RPBE gives hexagonal close-packed titanium a V/N of 17.9 Å^3/atom. Experimentally, it has a volume of 17.66 Å³/atom (diffraction).
vdW-DF3-opt2 gives CuBaSeF (space group P4/nmm) a V/N of 20.1 Å^3/atom.
RPBE gives PdCrO2 (space group R-3m) a V/N of 11.8 Å^3/atom.
optB86b-vdW gives NdVO4 (space group I41/amd) a V/N of 14.5 Å^3/atom. Measurements on it find a volume of 14.39 Å³/atom (diffraction).
PBE gives tetragonal BaO2 (space group I4/mmm) a V/N of 17.0 Å^3/atom. When it is measured, the volume is 16.33 Å³/atom (diffraction).
revPBE gives V2Ba2Te2O11 (space group P2_1/m) a V/N of 18.0 Å^3/atom. As measured, it has a volume of 16.18 Å³/atom (293 K, diffraction).
PBEsol gives Ga3Rh (space group P4_2/mnm) a V/N of 17.1 Å^3/atom. Measurements on Ga3Rh (Cmc21) find a volume of 15.56 Å³/atom (diffraction).
r2SCAN predicts that Nb2Rb3AsSe11 (space group Cc) has a V/N of 30.5 Å^3/atom. Experiment gives it a volume of 29.12 Å³/atom (diffraction).
optB88-vdW gives B20 RuGe a V/N of 14.7 Å^3/atom.
r2SCAN+rVV10 predicts that perovskite rubidium cobalt fluoride has a V/N of 13.7 Å^3/atom.
r2SCAN+D3 predicts that red bronze Mo3KO9 has a V/N of 13.3 Å^3/atom. Experiment gives it a volume of 13.59 Å³/atom (diffraction).
revPBE predicts that half-Heusler NiYSb has a V/N of 21.9 Å^3/atom. In the lab, it shows a volume of 20.96 Å³/atom (diffraction).
r2SCAN gives lanthanum hexaboride (space group Pm-3m) a V/N of 10.3 Å^3/atom. In the lab, it shows a volume of 10.26 Å³/atom (diffraction).
r2SCAN0 gives LiN3 (space group C2/m) a V/N of 10.5 Å^3/atom.
B3LYP gives barite (barium sulfate) a V/N of 15.2 Å^3/atom. Measurements on BaSO4 (Pnma) find a volume of 14.45 Å³/atom (diffraction).
HSE06+D3 gives chalcopyrite silver thiogallate (space group I-42d) a V/N of 20.9 Å^3/atom. As measured, it has a volume of 21.30 Å³/atom (diffraction).
HSE06 predicts that CdCl2-type nickel(II) chloride has a V/N of 23.4 Å^3/atom. Experiment gives it a volume of 20.31 Å³/atom (diffraction).
rev-vdW-DF2 predicts that alpha-Sm (space group R-3m) has a V/N of 32.5 Å^3/atom. Experimentally, Sm (R-3m) has a volume of 33.12 Å³/atom (diffraction).
LDA predicts that barium zinc oxysulfide (space group Cmcm) has a V/N of 18.2 Å^3/atom. In experiments on BaZnOS (Cmcm), the volume is 19.47 Å³/atom (240 K, diffraction).
r2SCAN0 predicts that Pd2Si (space group P-62m) has a V/N of 13.8 Å^3/atom. Experiment gives Pd2Si (P-62m) a volume of 13.94 Å³/atom (diffraction).
SCAN gives chalcopyrite cadmium tin phosphide (space group I-42d) a V/N of 25.3 Å^3/atom.
HSE06+D3 gives ErSi (space group Cmcm) a V/N of 19.9 Å^3/atom. In the lab, it shows a volume of 20.49 Å³/atom (diffraction).
MS2 predicts that half-Heusler TiPtSn (space group F-43m) has a V/N of 19.5 Å^3/atom. Experiment gives TiPtSn (F-43m) a volume of 19.48 Å³/atom (diffraction).
PBE+D3 predicts that cesium thiocyanate (space group Pnma) has a V/N of 26.6 Å^3/atom. When CsSCN (Pnma) is measured, the volume is 26.31 Å³/atom (diffraction).